crystal  space group  system  method  remark  calculated energy band gap [eV]  lab value
trigonal Mg$_{2}$H$_{2}$O$_{3}$  P$\bar{3}$m1  sheet, 1 monolayer  revTPSS  -  3.03  -
cubic ScCoTe  F$\bar{4}$3m  (110)-oriented surface, film thickness 6.3 Å  GGA-PBEsol  -  0.00  -
Zn2SSe  R3m  (11-20) surface, 5.9 Å film  HSE06@PBE  -  3.15  -
rhombohedral GaAlO$_{3}$  R3c  (11$\bar{2}$0)-oriented surface, film thickness 7.4 Å  HSE06@PBE  -  3.79  GaAlO3 (alloy, R-3c): band gap 6.45 eV (film, XPS energy-loss onset)
nickel monoaluminide  -  (110) film, film thickness ~12 Å  revPBE  -  0.00  -
rhombohedral indium monotelluride  R3m  sheet, 1 monolayer  SCAN  -  1.82  InTe (P63/mmc): band gap 2.1 eV (film, 1 layer, scanning tunnelling spectroscopy)
zinc tin antimonide  -  (110) film, film thickness ~9 Å  HSE06@PBE  -  0.46  -
In3Al2P2As3  R3m  (11-20) surface, 6.2 Å film  r²SCAN  -  0.88  -
rhombohedral Sn$_{2}$CGe  R3m  (11$\bar{2}$0)-oriented surface, film thickness 7.8 Å  GGA-PBE  -  0.17  -
trigonal B$_{6}$N$_{3}$As$_{2}$P  P31m  -  GGA-PBEsol  doubtful: the gap is so narrow that the bands may be crossed or inverted  0.09  -
monoclinic InGaS$_{3}$  Cm  -  HSE06@PBE  -  1.91  InGaS3 (P61): band gap 2.73 eV (imaging spectroscopic ellipsometry)
indium  -  (10-11) film, around 12 angstroms thick, outermost indium swapped out for antimony  r2SCAN+rVV10  -  0.00  -